Computed values

## wurtzite SiGe in P63mc
MN15-L results
theoretical electronic band gap: 0.79 eV
experiment: Si0.5Ge0.5 (alloy, amorphous): optical gap = 1.43 eV (film, hydrogenated a-Si,Ge:H, about 50 at.% Ge, magnetron sputtered, Tauc plot)

## SrGeS2 in R-3m
DFT-r2SCAN results
theoretical electronic band gap: 1.92 eV

## Sr3SSe2 in P-3m1, at 2 GPa
M05 results
theoretical electronic band gap: 4.24 eV

## NiFe2ZnN in P4/mmm
PBEsol+DMFT results
theoretical electronic band gap: 0.00 eV

## FeCo2In4 in I4/mmm
HISS results
theoretical electronic band gap: 0.00 eV

## Rb2SeCl4IBr in I4mm
DD-PBE0 results
theoretical electronic band gap: 3.11 eV

## NbCrN in P4/nmm, +1.5% shear strain between [100] and [001]
SOGGA results
theoretical electronic band gap: 0.00 eV

## kesterite Cu2ZnSnSe4 in I-4
DFT-HSE06 results
theoretical electronic band gap: 0.87 eV
experiment: band gap = 1.0 eV

## Ga7NAs6 in R3, on the lattice of Al7NAs6
DFT-HSE06 results
theoretical electronic band gap: 1.19 eV

## HfTaCu in P4/mmm
DFT-PBEsol results
theoretical electronic band gap: 0.00 eV

## BaCdTiSe4 in P4/nbm
DFT-HSE06 results
theoretical electronic band gap: 2.56 eV

## In3Al2N5 in I-4m2
TASK results
theoretical electronic band gap: 1.37 eV
experiment: Al0.40In0.60N (alloy, P63mc): optical gap = 2.3 eV (film, 298 K, apparent gap, high residual carrier concentration, optical transmittance)